Simulation summary

- AcLiSb2Te [P4/nmm]: r²SCAN+rVV10 atomic volume 28.9 Å³/atom
- Te5Y [P4/nmm]: r²SCAN+rVV10, from the Fermi surface average plasma frequency 7.06 eV
- AgMgS3Y [P3m1], gap: HSE06, wavelength: 589, thickness: 500: PBEsol with independent particles and HSE06's gap, at 589 nm refractive index at 589 nm (for photon energies below the direct gap) 2.56, birefringence at 589 nm (if below the direct band gap) 0.018
- CIPS (CuInP2S6) [Cc]: r²SCAN+rVV10 volumetric mass density 3.41 g/cm^3, E_hull (compound itself excluded from the hull) 1 meV atom⁻¹, crystal binding energy relative to isolated atoms 3.68 eV/atom
- BaCRu [P42/mmc]: r²SCAN+rVV10 calculated E_g 0.00 eV
- KGa5Sn8O16 [I-4]: HSE06 calculated E_g 3.19 eV
- P3Sc7 [P63mc]: r²SCAN calculated E_g 0.00 eV
- LaAlGeSe4 [Ama2]: HSE06 calculated smallest direct band-gap energy E_g,dir 2.25 eV
- LaTcY2 [Pnma]: a learned potential, quasi-harmonic to first order, on a structure that the potential relaxed and DFT didn't MLIP-predicted CLTE at T = 300 K, averaged over the three axes 9.1 ppm/°C, thermodynamic Grüneisen parameter at 300 K computed with a machine-learned interatomic potential 1.11, MLIP-predicted isochoric thermal pressure coefficient at 300 K 1.61 MPa/K, linear thermal expansion coefficient along the a axis at 300 K from a machine-learning potential 19.2 ppm/°C, α_b (300 K, MLIP) 12.6 ppm/°C, linear thermal expansion coefficient α_c at 300 K calculated with a machine learning interatomic potential -4.7 ppm/°C
- PtSiZr [Pnma]: GGA-PBEsol magnetic moment per atom 0.00 Bohr magnetons per atom
- lithium magnesium germanate (Li2MgGeO4) [C2/m]: GGA-PBEsol (remark: without LO-TO splitting) highest optical phonon frequency at Γ 680 cm^-1
- Mg2AlC [R-3m], no spin: r²SCAN+rVV10 volumetric mass density 2.26 g/cm^3, crystal binding energy relative to isolated atoms 3.85 eV/atom, DOS at E_F 0.161 per eV per atom
- brucite magnesium dihydroxide [P-3m1]: rev-vdW-DF2 atomic volume 8.1 Å³/atom [experimental value: volume 8.15 Å³/atom (diffraction)]
- As2Au2K3Na [P21/m]: HSE06 calculated E_g 1.38 eV
- Sr2ZnAs2 [Ibam]: r²SCAN+rVV10 magnetic moment per atom 0.00 Bohr magnetons per atom
- O3-NaO2Sc [R-3m]: r²SCAN atomic volume 11.6 Å³/atom [experimental value: volume 11.77 Å³/atom (diffraction)]